Simulation summary

crystal; space group; system; method; remark; result; observed
GeSi3; P-4m2, No. 115; point defect Er_{Si}, an ordered alloy, on the 2g site with 2 Si + 2 Ge neighbours at a mean 2.38 Å, with chemical potentials relative to the elements of 0 eV for Er and 0 eV for Si; r2SCAN with HSE06 band edges; "the guest's 4f shell is frozen; not checked against measurements"; "defect formation energy ΔHD,q (q = +1, EF = EV) 1.91 eV; defect formation energy ΔHD,q (q = 0, EF = EV) 2.21 eV; defect formation energy ΔHD,q (q = -1, EF = EV) 2.65 eV"; -
amorphous oxide of Ga and Zn in the atomic ratio 5:1; -; "O atom (bonded to 3 Ga and 1 Zn; 3.31 Å from the defect) at an O vacancy holding one H (charge -1; as H on metal; the missing O was bonded to 2 Ga and 1 Zn; nearest metals Ga at 1.2 Å, Ga at 1.8 Å, Zn at 2.5 Å, Ga at 3.3 Å and Ga at 3.3 Å)"; HSE06 on r2SCAN geometries; "such values missed their lab check; a learned potential made the glass; metals trap two of the electrons, and in HSE06 such forms are almost never as stable as charge +1"; ¹⁷O C_Q 2.93 MHz; -
amorphous Ga-Zn oxide (Ga:Zn = 1:1); -; "O atom (neighbours Ga at 1.85 Å (which has 4 O), Ga at 1.86 Å (4 O), Ga at 1.88 Å (4 O); H at 2.22 Å; 2.22 Å from the defect) at interstitial H (charge 0; as H on metal; nearest metals Zn at 1.8 Å, Ga at 2.6 Å, Ga at 2.7 Å, Ga at 2.8 Å and Ga at 2.9 Å)"; HSE06 on r2SCAN geometries; "a learned potential made the glass; this form is never the stable one in HSE06"; "spin-up minus spin-down s-electron count in the atomic PAW sphere 0.004 electrons; α minus β p-electron population in the atom's PAW sphere 0.052 electrons"; -
vulcanite CuTe; Pmmn, No. 59; axes labelled in order of increasing length, a to c; r²SCAN; "without dispersion, so weakly bound layers or chains may lie too far apart; the lattice has imaginary phonons at 295 K in one or more functionals"; "cell length a 3.295 Å; lattice constant b 3.979 Å; length of lattice vector c 7.344 Å"; a = 3.155, b = 4.092, c = 6.956 Å (diffraction, on the paper's own axes)
hydroxylated m-HfO2(-111) surface (OH coverage: 2.3 nm⁻² terminal, 2.3 nm⁻² bridging); -; "band of the symmetric N-C stretch of CH3 bonded to N (mixed with the rock of CH3 bonded to N; one mode per cell) at the reacting site after the step O-H* + SiMe2(NMe2)2 → O-SiMe2(NMe2)* + HNMe2, A_cell = 1.3 nm²"; r2SCAN+rVV10; "not checked against measurements; the product may have lower forms"; IR band intensity per simulation cell (electric field along the surface normal) 14 km/mol; -
gas-phase dissociation InH2(NHMe) → InH(NHMe) + H; -; -; ωB97M-V//ωB97X-D3(BJ); not checked against measurements; bond dissociation energy at 0 K 3.10 eV; -
nickel gold silicide Ni3AuSi6; R-3m, No. 166; geometry optimized at the r²SCAN level; LAK + Boltzmann transport with a constant mean free path; "the same calculation in r2SCAN missed its lab check; so anisotropic that a polycrystal's value can lie far from the mean"; "Hall carrier concentration nH at 295 K (from the magnitude of the mean RH) 2.45 ×10²² cm⁻³; Hall mobility per nm of mean free path at 295 K 1.41 cm²/(V s)"; -
amorphous In-Ga-Zn oxide (In:Ga:Zn = 1:3:2); -; "O atom (bonded to 3 Ga and 1 Zn; 3.50 Å from the defect) at interstitial H (charge -1; as H on metal; nearest metals In at 1.8 Å, Ga at 2.7 Å, Ga at 2.7 Å, Zn at 2.8 Å and Zn at 2.9 Å)"; r²SCAN; "such values missed their lab check; a learned potential made the glass; usually not the lowest form at this charge"; "¹⁷O C_Q -2.46 MHz; EFG asymmetry parameter η 0.51"; -
Al3Sc; Pm-3m; free-standing 1.18 nm thick (111) film, 5 atomic layers, with 3.5 N atoms/nm² adsorbed in an ordered layer on the top face; r²SCAN; -; "relaxed d_1,2 (top layer = 1) 2.525 Å; relaxed d_2,3 (top layer = 1) 2.381 Å; relaxed d_3,4 (top layer = 1) 2.391 Å"; -
SiClF3 adsorbed on Si-terminated tetragonal MoSi2(112); -; -; optB88-vdW//rev-vdW-DF2; the same calculation in rev-vdW-DF2 missed its lab check on binding energies; "Gibbs free energy change on adsorption (harmonic) at 200 °C and 10 Pa 0.80 eV; Gibbs free energy change on adsorption (harmonic) at 300 °C and 10 Pa 1.02 eV; Gibbs free energy change on adsorption (harmonic) at 400 °C and 10 Pa 1.25 eV"; -
isolated I⁰–Cs⁰ atom pair; -; zero of energy at infinitely separated atoms, lowest electronic state obtained; scalar-relativistic Hartree-Fock; not checked against measurements; "V(r = 0.8 Å) 833.9 eV; V(r = 0.9 Å) 542.7 eV; V(r = 1 Å) 359.9 eV; V(r = 1.1 Å) 246.0 eV; V(r = 1.2 Å) 173.1 eV; V(r = 1.3 Å) 124.4 eV"; -
gas-phase reaction Si(NMe2)3(OtBu) → Si(NMe2)2(OtBu) + NMe2; -; -; ωB97M-V//PBE0-D3(BJ); not checked against measurements; "bond dissociation enthalpy at 298 K 426.5 kJ/mol; Gibbs free energy of reaction at 298 K and 1 bar 363 kJ/mol; Gibbs free energy of reaction at 500 K and 1 bar 320 kJ/mol; Gibbs free energy of reaction at 700 K and 1 bar 278 kJ/mol"; -